tetragonal MgSnBi2 (space group I-42d), P = 6 GPa
functional: GGA-PBEsol
volume: 32.6 A^3/atom

hexagonal YbRh3B2 (space group P6/mmm)
functional: MACE-MPA-0 (machine-learned potential)
volume: 13.2 A^3/atom

rhombohedral CuPtAl12 (space group R-3)
functional: r²SCAN
volume: 15.3 A^3/atom

orthorhombic UPt (space group Cmcm), +2.4% biaxial strain parallel to (001)
functional: GGA-PBEsol
remark: doubtful: a label or description may not fit the structure that was computed
volume: 20.4 A^3/atom
experiment: unstrained UPt (Cmcm): volume = 21.93 Å³/atom (diffraction)